First-principles data

When a neutral Rh vacancy (site 1 of 4) in MgY3Rh8 in Cm (36-atom cell) is calculated with DFT (r2SCAN), the average outward displacement of the defect's nearest neighbors is -0.029 Å and the largest displacement magnitude among host-lattice atoms is 0.117 Å.
When Cd4HgS3Te2(0 1 0) in Cm (4.3 Å thick) is calculated with HISS, the electron affinity χ is 3.33 eV.
We ran r2SCAN+rVV10 on Fe2ZnAl(1 0 0) in I-4m2 (7.2 Å thick) and found that its E_surf is 2.23 J m-2.
We ran DFT (r2SCAN) on In5ScN6 in Pmm2 and found that its CBM effective mass is 0.12 m_0.
We ran DFT (r2SCAN) on Bi substituting for Ti in K2TiNbO6 in P4mm (1 in 4) and found that its cell length a is 3.989 Å, its c is 8.057 Å, its average distance from the impurity site to the 6 nearest atoms is 2.087 Å and its volume change per atom is 1.603 %.
When BiNbO4 (P-1) is measured, the optical gap is 3.36 eV (at an unstated temperature, by diffuse reflectance, on a polycrystal). When β-bismuth niobate is calculated with DSH, the calculated max. energy gap near EF is 4.585 eV and the calculated energy gap between occupied and unoccupied states is 4.585 eV.
When a neutral C interstitial in HfTi2Ge2 in P4/mbm (30-atom cell, from the pure elements) is calculated with optB88-vdW (remark: doubtful: it includes the strain energy of another functional's geometry), the formation energy is -0.06 eV.
When the (110) surface of PdTl2F6 in Fm-3m (12.1 Å film) is calculated with DFT (r2SCAN), the E_vac − E_VBM is 7.67 eV.
When CaCo2BP(1 0 0) in I4mm (7.2 Å thick) is calculated with HSE12s, the electronic DOS in a window of about ±0.2 eV centered on the Fermi energy is 0.341 states/eV per atom.
We ran hybrid DFT (HSE06) on Sc2FeIn in P4/mmm (remark: doubtful: it includes the strain energy of another functional's geometry) and found that its enthalpy of formation is -0.14 eV per atom.
We ran r2SCAN+SOC on TaRh(1 0 1) in P4/mmm (13.7 Å thick) and found that its vacuum work function is 4.46 eV.
We ran optB88-vdW on Pd4AuZn5(1 1 0) in P4/mmm (4.1 Å thick) (remark: doubtful: it includes the strain energy of another functional's geometry) and found that its E_surf is 1.27 J m-2.
We ran DFT-PBEsol on Ti2ZnAl(1 1 0) in P4/mmm (7.9 Å thick) and found that its vacuum work function is 4.03 eV.
When the neutral point defect V_Ag (site 2 of 3) in Ba2Ag4InSn3 in P-4m2 (supercell size: 30 atoms) is calculated with DFT (r2SCAN), the electronic DOS in a window of about ±0.4 eV centered on the Fermi energy is 0.520 states/eV per atom.
When the (100) surface of LaZnRhGe2 in I-4m2 (6.2 Å film) is calculated with BEEF-vdW (remark: doubtful: it includes the strain energy of another functional's geometry), the E_surf is 1.18 J m-2.
We ran HSE12s on TaNb10(1 0 0) in C2/m (16.2 Å thick) (remark: doubtful: it includes the strain energy of another functional's geometry) and found that its E_surf is 2.44 J m-2.
When CaCoSb2 in P4/nmm is calculated with MGGAC, the electronic DOS in a window of about ±0.2 eV centered on the Fermi energy is 0.524 states/eV per atom, the electron spin polarization in an energy window around EF is -17.06 % and the highest spin moment of any atom is 1.436 Bohr magnetons.
We ran DFT-PBEsol on the point defect Pt_Cu (6-fold site) in LaCu7O12 in Im-3 (substituted fraction x = 1/14) and found that its substitution energy E_sub is -0.60 eV.
In the lab, Ni0.8Mn0.2 (alloy) shows an ordered moment of 0.98 μB (for Mn, 96 K, in 20 kOe field, neutron diffuse scattering). When MnNi4 in C2/m is calculated with DFT (r2SCAN), the electronic DOS in a window of about ±0.4 eV centered on the Fermi energy is 1.000 states/eV per atom, the electron spin polarization in an energy window around EF is -68.47 % and the highest spin moment of any atom is 3.549 Bohr magnetons.
When Hf2ScRh2In3 in Ama2 is calculated with vdW-DF-C09, the calculated Eg is 0.00 eV.
We ran DFT-PBEsol on the point defect Cd_Ti in TiCoGe in P31m (substituted fraction x = 1/9) and found that its electronic DOS in a window of about ±0.4 eV centered on the Fermi energy is 0.795 states/eV per atom, its total spin moment ms of the cell is 0.000 Bohr magnetons and its highest spin moment of any atom is 0.000 Bohr magnetons.
We ran DFT (r2SCAN) on Mn6AlGa2B6 in C2/m (remark: doubtful: the cells may be in different spin or electronic states, so their differences needn't come from the stated change) and found that its net magnetization is 0.85 μB per atom.
When the neutral point defect V_Mg in Mg2WRh3 in P4/mmm (24-atom supercell, referenced to the pure elements) is calculated with optPBE-vdW (remark: doubtful: it includes the strain energy of another functional's geometry), the formation energy is 2.41 eV.
When RbInP(0 1 0) in C2/m (10.4 Å thick) is calculated with DFT (r2SCAN), the E_surf is 0.50 J m-2.
We ran DFT (r2SCAN) on the neutral point defect V_O (5-fold site) in Mg6AlO8 in Fm-3m (supercell size: 60 atoms) and found that its electronic DOS in a window of about ±0.4 eV centered on the Fermi energy is 0.475 states/eV per atom.
When TiV2Mn(1 0 0) in Immm (8.8 Å thick) is calculated with DFT (LDA), the vacuum work function is 3.69 eV.
When the neutral point defect Ba_i in BaSrPt8B2 in P6/mmm (36-atom supercell, referenced to the pure elements) is calculated with SevenNet-0 (machine-learned potential) (remark: doubtful: a label or description may not fit the structure that was computed), the formation energy is 3.40 eV.
We ran r2SCAN+SOC on the (100) surface of Ta2VRu5 in Pbam (8.0 Å film) (remark: doubtful: it includes the strain energy of another functional's geometry) and found that its E_surf is 3.15 J m-2.
We ran HISS on the (1 0 0) surface of Ag3AsS4 (silver thioarsenate) in Pmn21 (3.9 Å thick) and found that its E_vac − E_VBM is 6.47 eV.
When the (110) surface of Mg2SSe in I-42d (8.2 Å film) is calculated with DFT (r2SCAN), the E_surf is 0.60 J m-2.
When the point defect P_O (site 4 of 5) in Bi2Se3O10 in C2/c (substituted fraction x = 1/20) is calculated with N12, the calculated energy gap between occupied and unoccupied states is 0.957 eV.
We ran DFT-PBEsol on the neutral point defect V_O in SrRhCoO6 in P312 (supercell size: 27 atoms) (remark: doubtful) and found that its electronic DOS in a window of about ±0.4 eV centered on the Fermi energy is 0.709 states/eV per atom, its electron spin polarization in an energy window around EF is -4.36 %, its total spin moment ms of the cell is 0.146 Bohr magnetons and its highest spin moment of any atom is 0.522 Bohr magnetons.